| Formula | Space group | Case | Method | Remark | Result | experiment |
|---|---|---|---|---|---|---|
| CNb3Pb | #63 | - | DFT-PBEsol | - | density of states within about 0.2 eV of the Fermi level 0.637 states/eV per atom | - |
| CS2 | #60 | - | DD-r2SCANH | - | calculated smallest direct gap 5.721 eV | - |
| Co4MnPd | #156 | - | PET-OMat-S (machine-learned potential) | - | shear modulus (Hill average) 87.02 GPa; Young's modulus (Hill average) 227.4 GPa; elastic constant C11 328.5 GPa; elastic constant C12 146.4 GPa; elastic constant C13 117.8 GPa; elastic constant C33 343.1 GPa | - |
| NbMn2Fe | P4/mmm | - | rVV10 | - | energy of formation 0.06 eV per atom | - |
| Ga5Zn | #65 | - | DFT-PBEsol | - | density of states within about 0.2 eV of the Fermi level 0.346 states/eV per atom | - |
| B2 TiRu | Pm-3m | - | DFT-r2SCAN | - | density of states within about 0.2 eV of the Fermi level 0.234 states/eV per atom; mean Fermi velocity 6.988 10⁵ m/s; shear modulus (Hill average) 119.1 GPa; Young's modulus (Hill average) 304.8 GPa; elastic constant C11 456.7 GPa; elastic constant C12 116.8 GPa | - |
| Co4GeMn2Si | #123 | biaxially strained by -2% in the (001) plane | DFT-PBEsol | - | volume 10.8 Å³ per atom | - |
| Hf2S7SeZr2 | #156 | +2% uniaxial deformation along [0001] | DFT (LDA) | - | calculated band gap 0.35 eV | - |
| GeSSe3Sn | #156 | - | r2SCAN+D3(BJ) | - | calculated band gap 0.17 eV | - |
| Ir5Pt3 | #119 | - | DFT-r2SCAN | - | density of states within about 0.2 eV of the Fermi level 1.249 states/eV per atom | - |
| BrNaO2 | #15 | - | MACE-MPA-0 (machine-learned potential) | - | bulk modulus 25 GPa | - |
| C2La2Mg | #139 | - | AM05 | doubtful: it includes the strain energy of another functional's geometry | energy of formation 0.20 eV per atom | - |
| AgAlS2 | #156 | under uniaxial strain of +1% in the [11-20] direction, other dimensions fixed | WC | - | calculated smallest direct gap 1.742 eV | unstrained AgAlS2 (I-42d): band gap 3.13 eV (single crystal, room-temperature gap) |
| ScB4P5 | I-4 | - | DFT-HSE06 | - | energy of formation -0.29 eV per atom | - |
| Mn3N2 | I4/mmm | +2% biaxial strain in the (001) plane | DFT-HSE06 | not the ground state | largest spin moment on one atom 3.409 μB | unstrained Mn3N2 (I4/mmm): ordered moment 3.4 μB (for Mn, 11 K, neutron powder diffraction) |
| AgCu4Sc | #216 | - | DFT-r2SCAN | - | lowest optical phonon at the zone centre (negative if imaginary) 109.9 cm⁻¹ | - |
| AsB2In2N3 | #156 | - | PET-OMAD-S (machine-learned potential) | doubtful: it includes the strain energy of another functional's geometry | energy of formation -0.05 eV per atom | - |
| BaAg2ZnSb | Imm2 | - | DFT-PBEsol | - | density of states within about 0.2 eV of the Fermi level 0.344 states/eV per atom; shear modulus (Hill average) 18.88 GPa; Young's modulus (Hill average) 51.09 GPa; Poisson's ratio (Hill average) 0.353; longitudinal speed of sound in a polycrystal 3.338 km/s; transverse speed of sound in a polycrystal 1.591 km/s | - |
| Ru2PtAl3 | P4/mmm | - | DFT-PBEsol | - | volume 13.5 Å³ per atom | - |
| Cd2SnPbP3As | P1 | - | MACE-MPA-0 (machine-learned potential) | - | lowest optical phonon at the zone centre (negative if imaginary) 42.23 cm⁻¹ | - |
| AlAsSeZn | #160 | - | BEEF-vdW | - | energy of formation -0.60 eV per atom | - |
| GeHf6Si | #200 | - | PET-OMAD-S (machine-learned potential) | without LO-TO splitting | top optical phonon 216 cm⁻¹ | - |
| CdPb2SnTe4 | #44 | - | PET-MAD-S 1.6 (machine-learned potential) | - | highest zone-centre vibration of the computed cell 120.2 cm⁻¹; energy relative to the P4mm order with 29% unlike pairs -2.182 meV/atom | - |
| O6Sr2TiZr | #14 | cell parameters taken from Sr2ZrSnO6 | DFT-PBEsol | - | mean electron mass 0.72 electron masses | - |